DFT-PBE predicts that an ultrathin sheet of MoSeTe has a mean nearest-neighbour distance of 2.608 Å, a geometric thickness (center to center of the outermost atoms) of 3.772 Å, a cell length a of 5.939 Å, an average distance between Te and its 3 nearest neighbours of 2.733 Å and an average distance between Se and its 3 nearest neighbours of 2.548 Å.
HSE06@PBE gives an orthorhombic Ag$_2$Se(010) slab (Cmcm) (15.5 Å thin film) an ionisation energy of 5.82 eV.
DFT-r2SCAN gives a (010) slab of BFe (approximately 7 Å thick) (remark: doubtful) a work function Φ of 4.78 eV.
DFT (LDA) predicts that an ultrathin sheet of orthorhombic Cl$_2$NiO$_2$Sn (Pmm2) (1 monolayer) (remark: doubtful) has a work function Φ of 4.67 eV.
DFT-r2SCAN predicts that ZnInGaTe4 (I-4) has a mass per unit volume of 5.567 g/cc, a mean nearest-neighbour distance of 2.675 Å, a cell length a of 6.060 Å, a lattice parameter c of 12.35 Å, an average distance between In and its 4 nearest neighbours of 2.812 Å and an average distance between Ga and its 4 nearest neighbours of 2.647 Å.
MACE-MPA-0 (machine-learned potential) predicts that orthorhombic O$_5$Ta$_2$ (Cmmm) has an atomic volume of 14.2 Å³/atom. When O5Ta2 (Pmmm) is measured, the volume is 12.73 Å³/atom (diffraction).
HSE06@PBE gives the (11-20) surface of In2GaAlN4 (P3m1) (6.7 Å film) a CBM depth below vacuum of 4.31 eV.
DFT-PBEsol gives an orthorhombic Nb$_2$O$_5$(010) slab (Pmmn) (6.4 Å thin film) a theoretical smallest valence-to-conduction band gap at the same k-point of 2.844 eV. As measured, bulk Nb2O5 (orthorhombic, Pbam) has a band gap of 3.5 eV.